Calculated properties

compound  symmetry  method  result  observed
K2TaO2(PO4)  Pnma  r2SCAN+rVV10  V/N 15.0 Å3/atom  -
barium hydride (BaH2)  P4/nmm  r2SCAN+rVV10  V/N 18.4 Å3/atom  BaH2 (Pnma): volume = 18.54 Å³/atom (diffraction)
silver indium telluride (AgInTe2)  Pmc21  PBE  mass per unit volume 5.66 g/cc; energy relative to competing phases 10 meV per atom; cohesive energy 2.70 eV per atom; electronic density of states at the Fermi level N(E_F) 0.00 per eV per atom  AgInTe2 (I-42d): cohesive energy = 2.68 eV per atom (heat of atomization); AgInTe2 (chalcopyrite, I-42d): density = 6.12 g/cm³ (X-ray)
NaHf3HF12  C2/c  r2SCAN  V/N 10.8 Å3/atom  -
In6Te2Se7  Cm  HSE06  calculated minimum direct band gap 1.47 eV  -
KNbSiO5  Cm  r2SCAN  formation energy -2.85 eV per atom  -
BaCrF8  P-1  r2SCAN+rVV10  V/N 13.0 Å3/atom  -
NaLiCu2O4  P-1  r2SCAN  ε(0) 14.3  -